Simulation summary

| crystal | symmetry | case | measured | theory | remark | result |
|---|---|---|---|---|---|---|
| Pd6BBi2 | Fm-3m | - | - | r2SCAN meta-GGA | doubtful | electronic density of states near the Fermi level (within about 0.2 eV) 0.443 states/eV per atom |
| vanadium dioxide | #63 | - | VO2 (P21/c): volume = 9.79 Å³/atom (diffraction) | r2SCAN meta-GGA | - | average volume per atom 11.8 Å^3/atom |
| SnPt3S8 | #10 | - | - | HLE17 | - | calculated band gap 1.31 eV |
| Tl2PdFBr3 | #38 | sulfur dopant on a bromine site (SBr) (site 1 of 2), substituted fraction x = 1/12 | - | HSE06 hybrid DFT | doubtful: it includes the strain energy of another functional's geometry | substitutional energy 2.06 eV |
| BaCrS2 | P4/nmm | - | - | HISS | - | highest spin moment of any atom 3.459 Bohr magnetons |
| AuAg2In | I4/mmm | neutral Ag vacancy, 36-atom cell | - | r2SCAN meta-GGA | - | average outward relaxation of the first-neighbor shell around the defect -0.049 Å; maximum change in position of a host atom 0.094 Å |
| Sb2AsS2 | #12 | iridium dopant on an antimony site (IrSb) (5-fold site), substituted fraction x = 1/12 | - | r2SCAN+D3(BJ) | - | substitutional energy 0.68 eV |
| Sr3Cu2O5 | #71 | (010) facet, 3.9 Å thick film | - | PBEsol+DMFT | - | largest screened d-shell local moment in the paramagnetic phase 0.803 Bohr magnetons; max. d-shell μ_inst 0.928 Bohr magnetons |
| CoCuSn2 | #187 | neutral vacancy on the tin sublattice (VSn) (next to 6 Co), 32-site supercell, all Δμ = 0 relative to the elemental phases | - | DFT-LDA | doubtful: it includes the strain energy of another functional's geometry | energy of formation 3.81 eV |
| Pt2PdGe4 | #166 | (11-20) facet, 9.9 Å thick film | - | r2SCAN+SOC | doubtful: it includes the strain energy of another functional's geometry | surface energy 1.00 J/m2 |
| ordered BaSe0.5Te0.5 | #59 | (010) facet, 10.2 Å thick film | - | HSEsol | - | CBM depth below vacuum 2.29 eV |
| Cr2InS4 | #141 | tin dopant on a chromium site (SnCr), substituted fraction x = 1/8 | - | PBEsol+DMFT | - | largest screened d-shell local moment in the paramagnetic phase 3.401 Bohr magnetons; max. d-shell μ_inst 3.600 Bohr magnetons |
| SnGeSeTe | Cc | - | - | DFT (PBEsol) | - | length of lattice vector a 8.615 Å; unit-cell parameter b 8.446 Å; unit-cell parameter c 7.326 Å; density 6.112 g cm⁻³; mean NN distance 2.738 Å; β (conventional cell) 125.8 ° |
| SrLaCu2As2 | #164 | tantalum dopant on a strontium site (TaSr), substituted fraction x = 1/4 | - | BLYP | doubtful: it includes the strain energy of another functional's geometry | substitutional energy 5.41 eV |
| Ba4PtAg2 | #12 | (110) facet, 4.5 Å thick film | - | HSE06 hybrid DFT | doubtful: it includes the strain energy of another functional's geometry | surface energy 0.50 J/m2 |
| LaAl | #63 | - | - | PET-OMAD-S (machine-learned potential) | - | bulk modulus B 54 GPa |
| Ca2PbBr6 | C2/m | sheet, 1 layer | - | r2SCAN+D3(BJ) | - | CBM depth below vacuum 3.22 eV |
| Cs2Cu3SnF12 | R-3m | neutral Cs vacancy, 36-atom cell | - | r2SCAN meta-GGA | not the ground state; doubtful: the moment doesn't fit the electron count, so bands are partly filled on this k-mesh | calculated width of the largest electronic gap close to E_F 1.287 eV; calculated ε(lowest unoccupied) − ε(highest occupied) 0.000 eV |
| AgCu6 | #71 | (110) facet, 6.3 Å thick film | - | r2SCAN+SOC | - | work function 4.74 eV |
| Zr7TiCo2Ag6 | #107 | - | - | r2SCAN meta-GGA | doubtful | formation energy from the elements -0.07 eV per atom |
| CaRhN | #131 | neutral vacancy on the rhodium sublattice (VRh), supercell size: 24 atoms | - | HSE06 hybrid DFT | - | electronic density of states near the Fermi level (within about 0.4 eV) 0.337 states/eV per atom |
| PdPtGe | #129 | neutral oxygen interstitial (O_i), 24-site supercell, all Δμ = 0 relative to the elemental phases | - | r2SCAN meta-GGA | - | energy of formation -0.27 eV |
| Y6MoO12 | #148 | hafnium dopant on an yttrium site (HfY), substituted fraction x = 1/12 | - | HSE06 hybrid DFT | doubtful: two programs disagree under PBEsol | highest spin moment of any atom 0.602 Bohr magnetons |
| Nb2W8Mo | C2/m | (001) surface, 6.8 Å film | - | DFT (PBEsol) | - | calculated band gap 0.00 eV |
| Al4Sb3P | P-43m | Si substituting for Sb, 16.7% Si | - | vdW-DF3-opt2 | - | calculated width of the largest electronic gap close to E_F 0.700 eV; calculated ε(lowest unoccupied) − ε(highest occupied) 0.000 eV |
| W2Cr2CN3 | #187 | neutral interstitial carbon (C_i), 32-site supercell, all Δμ = 0 relative to the elemental phases | - | HSE06 hybrid DFT | doubtful: it includes the strain energy of another functional's geometry | energy of formation 3.32 eV |
| Ti6RuCu5 | #35 | (010) facet, 13.1 Å thick film | - | DFT-LDA | - | calculated band gap 0.00 eV |
| ScFe12 | #139 | chromium dopant on an iron site (CrFe) (site 3 of 3), substituted fraction x = 1/24 | - | DFT (PBEsol) | doubtful | length of lattice vector a 8.115 Å; unit-cell parameter c 4.596 Å; doped-site bond distance d_avg, averaged over the 10 nearest neighbours 2.449 Å; change in average atomic volume 0.612 % |
| TiMn2Ga5 | #139 | - | - | HISS | - | calculated band gap 0.00 eV |
| MnCoFe4Pt2Pd2Ni2 | Pm | - | - | r2SCAN meta-GGA | - | formation energy from the elements -0.11 eV per atom |
| H2Cu3O2F4 | #14 | nitrogen dopant on an oxygen site (NO), substituted fraction x = 1/8 | - | r2SCAN meta-GGA | not the ground state | length of lattice vector a 5.488 Å; unit-cell parameter b 4.810 Å; unit-cell parameter c 9.812 Å; mean nearest-neighbor distance d_NN of the dopant site 1.025 Å; change in average atomic volume -0.238 % |
| Ta2Nb3Te4 | #8 | - | - | DFT-LDA | doubtful: it includes the strain energy of another functional's geometry | formation energy from the elements -0.32 eV per atom |